Formula; Space group; Case; Theory; Remark; Result; expt.
tetragonal BaLu4In5; No. 123; (001) surface plane; DFT-PBE; -; surface energy 0.56 J/m2; -
tetragonal BaScSn; No. 139; -; r²SCAN+rVV10; -; volume 33.9 Å³/atom; -
hexagonal HfIrSn; No. 189; compare: structure; RPBE against the same structure; -; energy in RPBE above the lower structure in its try's report 30 meV per atom; -
SnS, doped with 10^19.85 cm⁻³ Na, grown at 450 °C with anion share 0.7; -; -; HSE (33% exact exchange) defect energies in mass action; -; "log10 of the holes per cm³ 19.85; log10 of the compensating charge per cm³ 16.84; log10 of the solubility per cm³ 19.70; supersaturation 0.0516 eV"; -
KNa2PO4; I-42m; -; DFT (r2SCAN); -; energy of formation -2.39 eV/atom; -
PdSbTe; P213; (210) surface; DFT (r2SCAN); -; surface energy 0.60 J/m2; -
3C-AlGaN2 (thickness 10 µm, doping 1e16 cm⁻³); -; -; DFT-PBEsol; -; energy above the binaries 16.0 meV per atom; -
hexagonal HfN; No. 194; -; DFT-PBEsol; -; volume 11.4 Å³/atom; HfN (Fm-3m): volume = 11.53 Å³/atom (diffraction)
hexagonal Lu5Pt3; No. 193; -; DFT (r2SCAN); -; energy of formation -1.11 eV/atom; -
Br–Si–Si–H dimer with O inserted into the dimer bond; -; -; r²SCAN ΔSCF with a full core hole; -; Si 2p shift of the right atom 0.95 eV; -
rhombohedral NpPuAs2; No. 166; -; DFT (r2SCAN); -; energy of formation -1.44 eV/atom; -
orthorhombic Ba3CaNd8Pd4O20; No. 30; -; DFT (r2SCAN); 4f moments left out; net moment 0.00 μB/atom; -
rutile PtO2; -; -; DFT (r2SCAN); -; "density 11.54 g/cm³; cohesive energy 4.37 eV/atom; states at Fermi level 0.27 per eV per atom"; PtO2 (phase not stated): density = 10200 kg/m³, or 10.2 g/cm³ (298 K)
Cu3ZnTe4; P-3m1; -; DFT-PBE; -; net moment 0.00 μB/atom; -
Ce:{Ca6Lu6}[Al5Zr3](Al9Si3)O48; -; -; ΔSCF with PBEsol; -; emission energy 2.640 eV; -
orthorhombic PbCuAsS3; No. 31; -; r²SCAN+rVV10, averaged at 300 K; -; mean hole mass 0.92 mₑ; -